First-principles data

Calculations on Ta3VC3 (R3m) with r2SCAN+rVV10 yield a calculated band gap E<sub>g</sub> of 0.0 eV.
Calculations on La<sub>3</sub>YN<sub>2</sub>Te<sub>3</sub> (Cm, no. 8) with r2SCANh yield a calculated band gap E<sub>g</sub> of 1.7 eV.
Calculations on HfPS2 (P-3m1) with HSE06 yield a calculated band gap E<sub>g</sub> of 0.5 eV.
Calculations on NaBC (R3m) with DD-RSH-CAM yield a calculated band gap E<sub>g</sub> of 0.8 eV.
Calculations on LuYO<sub>2</sub>I<sub>2</sub> (Pmma, no. 51) with DD-r2SCANH with spin-orbit coupling yield a calculated band gap E<sub>g</sub> of 4.9 eV.
Calculations on sodium tetrahydroxoborate (I4<sub>1</sub>/a, no. 88) with HSE06 yield a calculated band gap E<sub>g</sub> of 7.5 eV.
With HSE06, we obtain for KLiHgCl<sub>4</sub> (Ama2, no. 40) a calculated band gap E<sub>g</sub> of 4.3 eV.
Calculations on caesium perchlorate (P4/nmm, no. 129) with HSE06 yield a calculated band gap E<sub>g</sub> of 7.6 eV.
With HSE06, we obtain for rhombohedral zinc thioindate a calculated band gap E<sub>g</sub> of 1.0 eV. Measurements on it find a band gap of 2.99 eV (single crystal, 91 K, optical absorption).
Calculations on rutile TaO2 (P42/mnm) with r2SCAN yield a calculated band gap E<sub>g</sub> of 0.0 eV. Experiment gives TaO2 (P42/mnm) a band gap of 0.3 eV (film, spectroscopic ellipsometry).
With GW (G0W0 from r2SCAN), we obtain for NaMgBi (P4/nmm) (start: r²SCAN) a calculated band gap E<sub>g</sub> of 1.1 eV.
With vdW-DF-cx, we obtain for lead(II) zirconate (R3c, no. 161) a calculated band gap E<sub>g</sub> of 3.0 eV.